Calculated properties

- CoHf$_4$P (P4/mcc, No. 124): WC density of states within about 0.4 eV of the Fermi energy 0.892 states/eV per atom
- Sn$_4$Ge$_2$S$_3$Te$_3$ (P2/m, No. 10): PBEsol theoretical band gap 0.00 eV
- molybdenum (Fm$\bar{3}$m, No. 225): CHGNet 0.3.0 (machine-learned potential) average volume per atom 16.2 Å^3/atom [expt.: Mo (Im-3m): volume = 15.58 Å³/atom (diffraction)]
- In$_2$Ba (Imma, No. 74): r2SCAN density 6.228 g/cm3, nearest-neighbor distance averaged over all atoms 3.190 Å, unit cell dimension a 5.277 Å, b lattice parameter 8.610 Å, c-axis lattice parameter 8.613 Å, mean distance between the indium site and the 4 closest atoms 3.060 Å
- AlGa$_2$ScN$_4$ (Pm, No. 6), P = 2 GPa: r2SCAN maximum first-shell Ga–neighbour separation r$_{max}$ 2.000 Å, relative volume change -1.075 %
- TiZrGe$_2$Se$_2$ (P4mm, No. 99), same cell size and shape as ZrTiSi$_2$Se$_2$: PET-MAD-S 1.6 (machine-learned potential) modulus of rigidity (Hill average) 62.11 GPa, Hill Young's modulus E$_H$ 152.5 GPa, elastic stiffness constant C$_{11}$ 229.8 GPa, elastic stiffness constant C$_{12}$ 98.36 GPa, elastic stiffness constant C$_{13}$ 74.08 GPa, elastic stiffness constant C$_{33}$ 72.62 GPa
- Al$_3$Ga$_4$As$_7$ (P1, No. 1): LDA electron effective mass m* 0.07 m_e
- BiScO$_4$ (Cmmm, No. 65), +0.5% (010) biaxial strain: HSE06 maximum first-shell O–neighbour separation r$_{max}$ 2.138 Å, ε$_{zz}$ (z normal to the (010) plane) -0.208 %
- NiPtTi$_2$Si$_2$ (R3m, No. 160): r2SCAN theoretical minimum direct energy gap 1.386 eV
- Cs2PtAs2 (Cmcm): LC-ωPBE theoretical band gap 5.84 eV
- ZnBe$_2$BaB$_2$O$_6$F$_2$ (P$\bar{3}$, No. 147), P = 4 GPa: vdW-DF2 theoretical band gap 5.54 eV
- CrV$_2$TiN$_4$ (Imma, No. 74), Imma site ordering, fraction of unlike pairs = 62%: PBEsol (remark: doubtful) ΔE$_f$ -1.24 eV per atom
- Mo$_3$Se$_4$Te$_2$ (P3m1, No. 156), P = 4 GPa: r²SCANh theoretical minimum direct energy gap 1.425 eV
- B19 PtV (Pmma, No. 51), +1.2% [100] uniaxial strain: MACE-MPA-0 (machine-learned potential) energy difference ΔE with respect to the unstrained lattice 1.951 meV atom⁻¹, uniaxial stress (tension positive) 3.619 GPa
- Ni4TiSi3 (Cmm2): WC density of states within about 0.2 eV of the Fermi energy 0.396 states/eV per atom
- CdHgS2 (Pna21), +0.75% biaxial strain in the (001) plane: PET-OMat-S (machine-learned potential) energy difference ΔE with respect to the unstrained lattice 0.807 meV atom⁻¹, average in-plane normal stress (+ tensile, − compressive) 0.646 GPa